First-principles data

With GGA-PBEsol, we obtain for Ag₄GaAl₇ (space group R3m, no. 160) a ΔEf of -0.03 eV/atom.
With PET-OMat-S (machine-learned potential), we obtain for MgCuPBr (space group P4/mmm, no. 123) (remark: without LO-TO splitting) a highest optical phonon frequency at Γ of 293 1/cm.
With GGA-PBEsol, we obtain for InGaAlSb₃ (space group Imm2, no. 44) (+4.5% shear strain between [010] and [100]) a strain energy per atom of 3.580 meV per atom and a τ of 0.828 GPa.
With GGA-PBEsol, we obtain for W₄CoNi (space group R3̄m, no. 166) a mass density of 15.26 g/cm3, a ⟨dNN⟩ of 2.393 Å, a cell parameter a of 4.212 Å, a c-axis lattice parameter of 18.12 Å and an average nearest-neighbor distance at the 8-coordinate Ni site of 2.487 Å.
Calculations on NiZnSn₂ (space group P3̄m1, no. 164) (-3% biaxial strain in the (0001) plane) with SevenNet-l3i5 (machine-learned potential) yield a mean atomic volume of 19.2 A^3/atom.
With GGA-PBEsol, we obtain for stannite Ag₂CoSnS₄ a net magnetic moment μ of 0.36 Bohr magnetons per atom.
With SevenNet-0 (machine-learned potential), we obtain for lithium tantalate (space group R3̄c, no. 167) a ΔEf of -2.73 eV/atom. Experiment gives LiTaO3 (hexagonal, R3c) a formation enthalpy of -1419.2 kJ/mol (298 K).
Calculations on NbBGe₂ (space group R3m, no. 160) with GGA-PBE yield a mean atomic volume of 15.6 A^3/atom.
With GGA-PBEsol, we obtain for bromellite (beryllium oxide) (+1.5% uniaxial strain along [0001]) a cell parameter a of 2.690 Å, a c-axis lattice parameter of 4.443 Å, a mass density of 2.983 g/cm3, a ⟨dNN⟩ of 1.648 Å, a shortest center-to-vertex distance in the Be coordination polyhedron of 1.648 Å and a maximum first-shell Be–neighbour separation r_max of 1.671 Å. As measured, unstrained BeO (P63mc) has a = 2.698 Å. As measured, unstrained BeO (wurtzite, P63mc) has a density of 3.01 g/cm³ (X-ray density).
Calculations on SnGe₄SiN₈ (space group C2/m, no. 12) with HSE06@PBE yield a calculated band gap of 2.39 eV.
With MACE-MPA-0 (machine-learned potential), we obtain for La₂Lu₂N₃F₃ (space group Pm, no. 6) (+2% biaxial strain in the (001) plane) a mean atomic volume of 16.4 A^3/atom.
With GGA-PBEsol, we obtain for O3-NaRhO2 (space group R-3m) (-3% biaxial strain in the (0001) plane) an ε⊥ (normal to the (0001) plane) of 2.953 %.
With PET-MAD-S 1.6 (machine-learned potential), we obtain for TiNbO4 (space group Cmmm) (-1.5% uniaxial strain along [100]) a mean atomic volume of 11.0 A^3/atom.
With HSE06@PBE, we obtain for MgAl₂ZrO₆ (space group P4/mmm, no. 123) a calculated band gap of 3.84 eV.
Calculations on WC-type niobium nitride (space group P6̄m2, no. 187) (+2% biaxial strain in the (0001) plane, other dimensions held) with optB88-vdW yield a wavenumber of the lowest-lying optical phonon at the Brillouin zone centre (negative if imaginary) of 475.5 1/cm.
With PET-OMat-S (machine-learned potential), we obtain for CuPt-ordered InGaSb₂ a ΔE (vs. C222 phase) of -122.5 meV per atom.
With r²SCAN, we obtain for La₂NiSiTe₆ (space group P4/mmm, no. 123) a mean atomic volume of 28.8 A^3/atom.
Calculations on SrTiO3 (space group Amm2) (+3% uniaxial strain along [001], other dimensions held) with GGA-PBE yield a wavenumber of the lowest-lying optical phonon at the Brillouin zone centre (negative if imaginary) of 93.74 1/cm, an average ε∞ of 5.550 and a directionally averaged long-wavelength refractive index of 2.356. Measurements on unstrained SrTiO3 (Pm-3m) find an electronic permittivity of 5.8 (powder, infrared reflectivity fit). Measurements on unstrained SrTiO3 (cubic, Pm-3m) find a refractive index of 2.41 (298 K).
Calculations on HfSnO₄ (space group Pmc2₁, no. 26) with GGA-PBEsol (remark: doubtful) yield a hole effective mass (harmonic mean over directions) of 7.090 m_e.
Calculations on Be2BVO6 (space group R3) with HSE03 yield a calculated band gap of 4.20 eV.
Calculations on MgSnN2 (space group R3m) (on the lattice of MgGeN2) with GGA-PBEsol yield a wavenumber of the lowest-lying optical phonon at the Brillouin zone centre (negative if imaginary) of 68.52 1/cm.
Calculations on Bi₂STe₂ (space group R3m, no. 160) (at 3 GPa) with SevenNet-l3i5+D3(BJ) (machine-learned potential) yield a mean atomic volume of 28.6 A^3/atom. Experiment gives Bi2STe2 (R-3m) at ambient pressure a volume of 32.29 Å³/atom (diffraction).
Calculations on LiH₂N (space group P4₂/ncm, no. 138) with GGA-PBE yield a hole effective mass (harmonic mean over directions) of 1.529 m_e.
Calculations on Fe₄Co₄CN (space group P4/mmm, no. 123) with GGA-PBEsol yield a mean atomic volume of 10.0 A^3/atom.
Calculations on ScIn2GaN4 (space group P3m1) (at 5 GPa) with GW (G0W0 from PBE) yield a calculated min. direct gap of 1.562 eV.
Calculations on LuSi₂TaO₈ (space group I4̄m2, no. 119) with GGA-PBEsol yield a mean atomic volume of 10.8 A^3/atom.
Calculations on In₇P₆As (space group Imm2, no. 44) with GGA-PBE (remark: doubtful: the gap is so narrow that the bands may be inverted) yield a CBM effective mass of 0.02 m_e.
Calculations on HfPtCl₆ (space group P312, no. 149) (at 3 GPa) with DFT-LDA yield a calculated band gap of 0.00 eV.
Calculations on Ga₂NP (space group P3m1, no. 156) (on the lattice of Al2NP) with GGA-PBE yield an electronic DOS in a window of about ±0.2 eV centered on the Fermi energy of 0.077 states/eV per atom.
Calculations on B1 scandium nitride (-1% biaxial strain in the (001) plane) with HSE yield a calculated min. direct gap of 1.940 eV. In experiments on unstrained ScN (rock-salt, Fm-3m), the smallest direct gap is 2.1 eV.
With GGA-PBE, we obtain for TiPdSi₂ (space group P2₁/m, no. 11) (+0.8% biaxial strain in the (100) plane) a mean atomic volume of 15.3 A^3/atom.
With GGA-PBEsol, we obtain for Si₄CGe₃ (space group Amm2, no. 38) (-3% uniaxial strain along [100]) a cell parameter a of 3.599 Å, a lattice parameter b of 7.495 Å, a c-axis lattice parameter of 10.66 Å, a mass density of 3.954 g/cm3, a ⟨dNN⟩ of 2.159 Å and a shortest center-to-vertex distance in the Ge coordination polyhedron of 2.294 Å.